Computed values

[r²SCAN] MgAuZn2Se4 [I-42m]: formation energy = -0.67 eV atom⁻¹
[r²SCAN+rVV10] CdZn4SSe4 [R3m]: calculated minimum direct band gap = 1.347 eV
[HSE06+BSE] huanzalaite (MgWO4), -0.8% (001) biaxial strain: lowest direct exciton binding energy = 1.063 eV, first bright exciton energy EX = 4.069 eV, refractive index at 589 nm including excitonic effects = 2.213 [experiment: unstrained MgWO4 (P2/c): refractive index = 1.988 (at 633 nm, least principal value, prism coupler)]
[PET-OMat-S+D3(BJ) (machine-learned potential)] Al3PAs2 [P3m1]: bulk modulus K = 78 GPa
[vdW-DF3-opt1] LiTaF6 [Fm-3m]: lowest zone-centre optic mode frequency (negative when imaginary) = -42.67 cm-1
[r²SCAN] B1 InP (remark: without LO-TO splitting): highest-frequency Γ mode without LO–TO splitting = 159 cm-1 [experiment: InP (zinc blende (B3), F-43m): highest zone-centre phonon = 306.9 cm⁻¹ (confocal micro-Raman)]
[HSE12+SOC] Ir2PdAl3 [P4/mmm], constrained to the Ir2PdGa3 lattice: density of states N(E) averaged over approximately EF ± 0.2 eV = 0.132 states/eV per atom
[r²SCAN] WMoN [C2/m]: average volume per atom = 12.0 Å3/atom
[mBEEF] K3In2Cl5 [I4/mmm]: average volume per atom = 32.8 Å3/atom
[r²SCAN] IrRhZnGa [F-43m], -1.5% (110) biaxial strain: density of states N(E) averaged over approximately EF ± 0.2 eV = 0.232 states/eV per atom, mean Fermi speed = 9.567 10⁵ m/s, ΔE vs. the undeformed cell = 8.043 meV atom⁻¹, half-trace of the in-plane stress tensor (compression negative) = -6.603 GPa
[GGA-PBEsol] TiNbCo4Al2 [Pmm2]: average volume per atom = 12.6 Å3/atom
[r²SCAN] MgHgSe2 [I-42d], -1% axial strain in the [001] direction (remark: without LO-TO splitting): highest-frequency Γ mode without LO–TO splitting = 287 cm-1